Simulation summary

Within r2SCAN+D3(BJ), C4H16B5NO11 [P1] (+0.75% (001) biaxial strain) (remark: doubtful: the cell isn't fully relaxed) is found to have a cell volume per atom of 9 Å^3/atom. Experimentally, unstrained C4H16B5NO11 (P1) has a volume of 9.50 Å³/atom (120 K, diffraction).
Within mBEEF, Hg2Zn3S5 [R3m] is found to have an effective mass of electrons of 0.14 m_0.
Within BEEF-vdW, Co2FeSi [P4/mmm] is found to have a cell volume per atom of 11 Å^3/atom.
Within r2SCAN+rVV10, HfPtS6Sn [P312] is found to have a unit cell dimension a of 6.204 Å, a c of 5.967 Å, a ρ of 5.716 g/cm3 and an average nearest-neighbor distance of 2.442 Å.
Within HSE06, Sr2NiO3I [P4/nmm] is found to have an E_form of -2.0 eV per atom.
Within LDA, AuGeInS2Se2 [C2] (ε_[100] = +1.6%, uniaxial) (remark: doubtful) is found to have a hole eff. mass (directional harmonic avg.) of 1.247 m_0.
Within HSE06, Fe2Co5Ni5 [C2/m] (+1% biaxial strain in the (010) plane, other dimensions held) is found to have a net spin moment of 1.7 μB/atom.
Within HSE06, Na4LiI5 [R-3m] (+1% biaxial strain in the (11-20) plane) is found to have a lattice strain Δd/d_0 of the (11-20) planes of -0.831 %.
Within RPA@r2SCAN, MgGeS2 [P4/mmm] is found to have an E_form of -1.0 eV per atom.
Within r2SCAN, Ge2NpRh2 [I4/mmm] (+1% (110) biaxial strain) is found to have a calculated band gap E_g of 0.0 eV.
Within HSE06, Co2FeTe4 [C2/m] is found to have a maximum local spin moment of 2.073 Bohr magnetons.
Within PBEsol+SOC, CoFe5Pt4 [P4/mmm] is found to have a D(E) averaged from about 0.2 eV below to about 0.2 eV above E_F of 0.786 states/eV per atom, a maximum local spin moment of 2.967 Bohr magnetons and a largest single-atom μ_orb (magnitude) of 0.077 Bohr magnetons.